In₈N₂As₄BiSb (space group Cm) was studied in DFT-PBEsol, where its volume equals 26.4 Å³/atom.
Within DFT-PBEsol, Au3Al2 (space group R-3m) is found to have a calculated band gap of 0.00 eV.
A substitutional zirconium impurity at the palladium site (Zr_Pd) in pyrite-type palladium diselenide (1-in-8 replacement) was studied in DFT-r2SCAN, where its density of states within about 0.4 eV of the Fermi level equals 0.604 states/eV per atom.
Experiment gives undoped K2HgSnSe4 (tetragonal) a band gap of 2.01 eV. A substitutional gold impurity at the mercury site (Au_Hg) in K₂HgSnSe₄ (space group I4̄2m) (1-in-4 replacement) was studied in r²SCAN+D3(BJ), where its calculated widest gap near the Fermi level equals 1.361 eV and its calculated gap between filled and empty levels equals 0.000 eV.
Within DFT-r2SCAN, ScW (0 0 1) (space group P4/nmm) (7.5 Å slab) is found to have a work function of 2.95 eV.
Within HISS, Sr₂MgZnBi₄ (1 0 0) (space group I4̄m2) (6.8 Å slab) (remark: doubtful: it includes the strain energy of another functional's geometry) is found to have a surface energy of 0.67 J/m2.
BaSrLaFeO₆ (space group F4̄3m) was studied in DFT-r2SCAN (remark: not the ground state), where its electron effective mass equals 1.16 m_e.
Within DFT-r2SCAN, CaAu₂Al (space group Pnma) is found to have a lattice constant a of 7.525 Å, a lattice constant b of 7.108 Å and a lattice constant c of 6.108 Å.
Pt₅Cu (1 1 0) (space group P4/mmm) (3.9 Å slab) was studied in DFT-r2SCAN, where its work function equals 5.66 eV.
Within r²SCAN+D3(BJ), a substitutional gallium impurity at the tantalum site (Ga_Ta) in TaS₂ (tantalum disulfide) (space group R3̄m) (1-in-8 replacement) is found to have a lattice constant a of 3.404 Å, a lattice constant c of 35.58 Å, a mean distance from the doped site to its 6 nearest neighbours of 2.436 Å and a change in volume per atom of 1.178 %.
Experimentally, undoped AgBr0.75I0.25 (alloy, Fm-3m) has a band gap of 2.45 eV (4.2 K, analysis of the indirect optical absorption edge). Neutral antisite bromine on the iodine sublattice (Br_I) in Ag₄Br₃I (space group I4̄2m) (32 atoms per supercell) was studied in RS-DDH, where its calculated widest gap near the Fermi level equals 2.803 eV and its calculated gap between filled and empty levels equals 2.803 eV.
The (110) surface of V3Cr5 (space group P4/mmm) (10.1 Å film) was studied in r²SCAN+rVV10, where its work function equals 4.94 eV.
Pd substituting for V in WV2O6 (space group P42/mnm) (1 in 8) was studied in DFT-PBEsol, where its substitution energy equals 4.56 eV.
Within rVV10, Sn₂PtSe₆ (space group P3̄1m) is found to have a bulk modulus of 36 GPa.
SrMg₂Pt (space group Cmcm) was studied in DFT-PBEsol, where its volume equals 24.2 Å³/atom.
Within DFT-HSE06, a neutral fluorine-site vacancy (V_F) in YCuF₆ (space group R3̄) (32 atoms per supercell) is found to have a calculated gap between filled and empty levels of 2.373 eV, a net spin moment of the cell of 7 μB and a largest spin moment on one atom of 1.341 μB.
CaPtGe (space group Imm2) was studied in PET-OMAD-S (machine-learned potential) (remark: without LO-TO splitting), where its highest zone-center phonon equals 230 cm-1.
A neutral fluorine-site vacancy (V_F) in cubic perovskite potassium copper fluoride (40 atoms per supercell) was studied in MS-PBEl, where its density of states within about 0.4 eV of the Fermi level equals 0.325 states/eV per atom.
A substitutional mercury impurity at the indium site (Hg_In) in Ni₃AuInBi (space group P3m1) (1-in-6 replacement) was studied in r²SCAN+rVV10, where its substitution energy equals 0.65 eV.
Within DFT-HSE06, a substitutional silicon impurity at the indium site (Si_In) (next to 11 Ag and 1 In) in Ag₁₃In₃ (space group Amm2) (1-in-6 replacement) is found to have a density of states within about 0.4 eV of the Fermi level of 0.234 states/eV per atom.
Ga substituting for Zn in ZnGeO3 (space group Pnma) (1 in 8) was studied in DFT-r2SCAN, where its calculated widest gap near the Fermi level equals 2.455 eV and its calculated gap between filled and empty levels equals 0.000 eV.
Within DFT-PBEsol, a neutral selenium-site vacancy (V_Se) in Mg₂SeTe (space group R3m) (52 atoms per supercell, pure elements as reference) is found to have a formation energy of 3.98 eV.
Within PET-OMat-S (machine-learned potential), VW2GeSi5 (space group I4mm) is found to have an elastic constant C44 of 163.8 GPa, a Poisson's ratio (Hill average) of 0.197, a longitudinal speed of sound in a polycrystal of 6.696 km/s, a transverse speed of sound in a polycrystal of 4.113 km/s and an elastic Debye temperature of 564.6 K.
Within DFT-r2SCAN, a neutral Zr-on-Sn antisite (site 3 of 5) in ScZr4Ni5Sn5 (space group R3m) (45-atom cell) is found to have a mean outward shift of the defect site's first shell of neighbours of -0.100 Å and a largest shift of a host atom of 0.106 Å.